Computed values

* galena (PbS): DFT-r2SCAN E_form -0.7 eV/atom [experiment: formation enthalpy = -100.4 kJ/mol (298 K)]
* GaAl2P3 (P3m1): PET-MAD-S 1.6 (machine-learned potential) E_form -0.7 eV/atom
* CaHgZnTe3 (P3m1): DFT-PBEsol E_form -0.6 eV/atom
* AgInSn (R3m): DFT-r2SCAN E_form 0.1 eV/atom
* ScGaN2 (P3m1): DFT (LDA) (remark: doubtful: it includes the strain energy of another functional's geometry) E_form -1.3 eV/atom
* Cu3AlIn2O6 (C2/m): DFT-PBE (remark: doubtful: it includes the strain energy of another functional's geometry) E_form -1.4 eV/atom
* HfTa2C3 (I4/mmm): SevenNet-l3i5 (machine-learned potential) E_form -0.8 eV/atom
* Cu2RhPt (P4mm): PET-MAD-S 1.6 (machine-learned potential) E_form 0.0 eV/atom
* WNb (Pm-3m): PW91 E_form 0.0 eV/atom
* TiVC2 (R-3m): MS2 (remark: doubtful: it includes the strain energy of another functional's geometry) E_form -0.7 eV/atom
* TiSiCN (P4/mmm): DFT-PBEsol E_form -0.4 eV/atom
* Ti2NbCN2 (I4mm): PET-OMat-S (machine-learned potential) E_form -1.3 eV/atom
* TiTaGe2 (P4/mmm): MACE-MPA-0 (machine-learned potential) E_form -0.2 eV/atom
* MgHg2S3 (I-4m2): DFT-PBE E_form -0.6 eV/atom
* K2PdCl4 (P4/mmm): PET-MAD-S 1.6 (machine-learned potential) E_form -1.6 eV/atom [experiment: formation enthalpy = -1095 kJ/mol, or -1.621 eV/atom (298.15 K)]
* RuRhAl2 (P4/mmm), 1 + 1 superlattice: PET-OMAD-S (machine-learned potential) E_form -0.9 eV/atom
* CaAl2Si2-type BaMg2As2: DFT-PBE (remark: doubtful: the cell isn't fully relaxed) E_form -0.9 eV/atom
* vacancy-ordered double perovskite Rb2PtCl6: WC E_form -1.5 eV/atom [experiment: formation enthalpy = -1245.6 kJ/mol (298 K)]
* WVN2 (P-6m2): DFT-PBEsol E_form -0.9 eV/atom
* wurtzite BeO: DFT (LDA) E_form -3.0 eV/atom [experiment: formation enthalpy = -608 kJ/mol, or -3.15 eV/atom (298 K)]
* half-Heusler LiZnAs (F-43m): DFT-PBEsol E_form -0.5 eV/atom
* Y4PS3 (Pm-3m): PET-OMAD-S (machine-learned potential) E_form -2.1 eV/atom
* TiTaAl2 (P4/mmm): PET-OMAD-S (machine-learned potential) E_form -0.3 eV/atom
* Cu3Au-type Pt3Sn: DFT-PBE E_form -0.4 eV/atom [experiment: formation enthalpy = -200.8 kJ/mol (298 K, direct calorimetry)]